As measured, CoPt (P4/mmm) has a = 2.691, c = 3.684 Å (diffraction). When L10 CoPt (P4/mmm) is calculated with r2SCAN meta-GGA, the lattice parameter a is 2.675 Å and the lattice constant c is 3.730 Å.
We ran r2SCAN+rVV10 on vanadium at the Cr position in monoclinic CrO2F2 (P2_1/c, monoclinic) (substitution level 1/8) (remark: doubtful: this method may have relaxed the cell to another structure than the given one) and found that its lattice parameter a is 7.950 Å, its lattice constant b is 4.226 Å, its lattice constant c is 8.194 Å, its mean dopant-site bond length (CN = 4) is 1.691 Å and its ΔV_atom/V_atom is 0.240 %.
We ran r2SCAN+D3(BJ) on In at the Sn position (site 1 of 4) in trigonal Sn2SSe3 (P3m1, trigonal) (substitution level 1/12) and found that its lattice parameter a is 3.782 Å, its lattice constant c is 24.48 Å, its mean dopant-site bond length (CN = 6) is 2.700 Å and its ΔV_atom/V_atom is -0.672 %.
Measurements on As2Te3 (C2/m) find a = 14.4 Å (300 K, on the paper's own axes). We ran rev-vdW-DF2 on alpha-As2Te3 (C2/m, monoclinic) and found that its lattice parameter a is 14.43 Å, its lattice constant b is 4.065 Å and its lattice constant c is 9.921 Å.
We ran r2SCAN meta-GGA on Ag at the Ru position in rhombohedral CaRuGa2 (R-3m, rhombohedral) (substitution level 1/8) and found that its lattice parameter a is 4.231 Å, its lattice constant c is 15.69 Å, its mean dopant-site bond length (CN = 6) is 2.621 Å and its ΔV_atom/V_atom is 1.082 %.
We ran r2SCAN meta-GGA on BaCuSn (P4/nmm) and found that its lattice parameter a is 4.750 Å, its lattice constant c is 7.687 Å, its volumetric mass density is 6.120 g/cm³, its mean nearest-neighbour (NN) spacing is 2.938 Å and its shortest nearest-neighbor distance is 2.714 Å.
We ran r2SCAN meta-GGA on tetragonal Pd5Ag4 (I4/mmm, tetragonal) and found that its lattice parameter a is 8.496 Å, its lattice constant c is 3.954 Å, its volumetric mass density is 11.21 g/cm³, its mean nearest-neighbour (NN) spacing is 2.799 Å and its shortest nearest-neighbor distance is 2.798 Å.
When Cd at the Zn position in LiNbO3-type ZnTiO3 (substitution level 1/8) is calculated with r2SCAN meta-GGA, the lattice parameter a is 5.120 Å, the lattice constant c is 13.76 Å, the mean dopant-site bond length (CN = 6) is 2.286 Å and the ΔV_atom/V_atom is 1.521 %.
When Si at the Al position (next to 4 Al, 2 Nb and 6 Ti) in orthorhombic Ti5NbAl6 (Immm, orthorhombic) (substitution level 1/18) is calculated with r2SCAN meta-GGA, the lattice parameter a is 3.967 Å, the lattice constant b is 8.124 Å, the lattice constant c is 11.93 Å, the mean dopant-site bond length (CN = 12) is 2.799 Å and the ΔV_atom/V_atom is -0.715 %.
We ran r2SCAN meta-GGA on Al2S3 (R-3) and found that its lattice parameter a is 6.002 Å and its lattice constant c is 16.99 Å.
We ran r2SCAN meta-GGA on orthorhombic Ga4P3Sb (Amm2, orthorhombic) and found that its lattice parameter a is 3.974 Å, its lattice constant b is 7.962 Å and its lattice constant c is 11.26 Å.
We ran r2SCAN meta-GGA on rhombohedral Cs5CuBi2 (R-3m, rhombohedral) and found that its lattice parameter a is 6.564 Å and its lattice constant c is 30.14 Å.